At the AMSET in r2SCAN with spin-orbit coupling level, BaPbSn2O6 (Imm2) (temperature: 300, carriers: electrons, doping: 19) shows a mobility of electrons at 300 K by AMSET of 61 cm²/(V s) and a Seebeck coefficient with 10¹⁹ electrons per cm³ at 300 K by AMSET of -117 μV/K.

According to r2SCAN+rVV10, NaNb2O4Br3 (Cmm2) (gap: HSE06, wavelength: 589, thickness: 500) has a theoretical Kane energy of the transition across the least direct gap of 0.02 eV.

According to r2SCAN, Lu2ThS (R-3m) has a volume of 25.7 Å³ per atom.

At the HSE06 level, PaNS (P4/nmm) shows a theoretical band gap of 0.61 eV.

At the the Bethe-Salpeter equation (on r2SCAN's bands) level, CaPb2Cl6 (P-62m) shows a binding energy of the lowest singlet exciton by the Bethe-Salpeter equation of 0.262 eV, a height of the first bright exciton above the lowest singlet of 45 meV, a total oscillator strength of the first bright exciton of 1.27 per nm³, a best-polarised oscillator strength of the first bright exciton of 3.8 per nm³ and a height of the lowest singlet exciton above the lowest triplet of 40.7 meV.

According to isotropic Eliashberg theory in PBEsol, LiTiRuGe (F-43m) has a superconducting temperature by isotropic Eliashberg theory of 12.5 K.

At the r2SCAN level, pyrochlore Nd2Zr2O7 shows a bulk modulus of 176 GPa. Measurements on it find a bulk modulus of 140 GPa (powder, high-pressure X-ray diffraction).

At the HSE06 level, orthorhombic Bi2SiO5 (Cmc21) shows a theoretical least direct gap of 4.02 eV.

At the r2SCAN+rVV10 level, Li2SeCl6 (C2) shows an energy of formation of -1.19 eV per atom.

At the BEEF-vdW level, TiMo (I4/mmm) shows an energy of formation of -0.06 eV per atom.

At the r2SCAN level, BaAu5 (P6/mmm) shows a resistivity at 300 K of a square wire 8 nm wide in r2SCAN of 23.4 μΩ cm.

At the r2SCAN+rVV10 level, CsF3 (R-3m) shows a lowest optical vibration of 108 cm⁻¹, a highest vibration at Γ, with the longitudinal shift of 610 cm⁻¹ and a total width of the hyperbolic ranges of 239 cm⁻¹.

At the r2SCAN, for the best-conducting or the mean polarisation level, CaIr2Ge2 (I4/mmm) shows an energy of the lowest plasmon for the best-conducting or the mean polarisation of 16.04 eV.

At the r2SCAN level, CsLiPbGeO4 (Cmc21) shows a volume of 18.2 Å³ per atom.

According to r2SCAN+rVV10, CsInH4 (I-42m) has a net moment of 0.00 μB per atom.

According to r2SCAN with the coupling to phonons, LiPdH (P-6m2) has a Sommerfeld coefficient γ in r2SCAN of 1.45 mJ/(mol K²).